When CuGa5Se8 (space group P-42m) is calculated with DFT (r2SCAN), the r2SCAN-calculated ε_inf is 7.82. As measured, it has an electronic permittivity of 7 (polycrystal, 295 K, Sellmeier fit to ellipsometric refractive index). We ran hybrid DFT (HSE06) on chalcopyrite copper thiogallate (space group I-42d) and found that its computed E_g^dir is 2.15 eV. Experiment gives it a band gap of 2.4 eV (chalcopyrite). We ran DFT (r2SCAN) on the (116) surface of TbCo2Si2 (space group I4/mmm) (no spin) and found that its surface energy γ is 2.0 J/m². We ran DFT (r2SCAN) on β-potassium silyl (space group Pnma) and found that its formation enthalpy is -0.2 eV atom⁻¹. We ran r2SCAN+rVV10 on LaCoC (space group Cmcm) and found that its maximum on-site magnetic moment is 0.94 μB, its J_s is 0.23 T, its magnitude of the spin polarisation P at the Fermi energy is 49 % and its energy change from FM to the most stable non-FM ordering is 14 meV per magnetic atom. We ran DFT (r2SCAN) on DyNi4P2 (space group P42/mnm) (remark: 4f levels left out) and found that its computed E_gap is 0.0 eV. We ran r2SCAN on a layer of GaInPSb on −1.2%-strained InAs, starting with the cation plane (remark: positive if it keeps its carrier in the second material) and found that its ΔE_v is -0.306 eV and its ΔE_c is 0.305 eV. We ran DFT (r2SCAN) on Sn(SO3)(SO4) (space group P3) and found that its magnetization M is 0.0 μ_B/atom. When LiGa2Te4 (space group P-3m1) (element: Te) is calculated with r2SCAN, initial state alone, the average Te 3d5/2 binding energy in the initial-state approximation is 571.76 eV and the range of initial-state Te 3d5/2 binding energies across sites is 0.78 eV. We ran hybrid DFT (HSE06) on TcO2 (technetium(IV) oxide) (space group P42/mnm) and found that its computed E_gap is 1.1 eV. When Hg5In2Te8 (space group P-4m2) is calculated with DFT-PBE, the volume is 38 Å^3/atom. When Rb2PtI4Cl2 (space group I4/mmm) is calculated with hybrid DFT (HSE06), the magnetization M is 0.0 μ_B/atom. When Si: silicon with 1 B, 1 P and 1 H added, and 1 Si removed, in charge state +1, structure 32f11f is calculated with PBEsol, the E_rel (start = 0) is -0.79 eV. We ran DFT (r2SCAN) on H at an interstitial site in Ir7Al (space group Fm-3m) and found that its E_bind (single H interstitial) is -0.75 eV, its volume change on inserting one H atom is 2.6 Å³ and its change in total magnetic moment of the cell on adding one H atom is 0.00 μB. When the (021) surface of PtB (platinum monoboride) (space group Cmcm) is calculated with DFT (r2SCAN) (remark: perhaps lowered by a distortion), the surface energy γ is 0.6 J/m². When the (121) surface of Tm3Cu4Si4 (space group Immm) is calculated with DFT (r2SCAN) (remark: on (121), nearest to Cu and Si), the E_ads(dissociated NH3, adjacent fragments, r2SCAN) is -1.24 eV.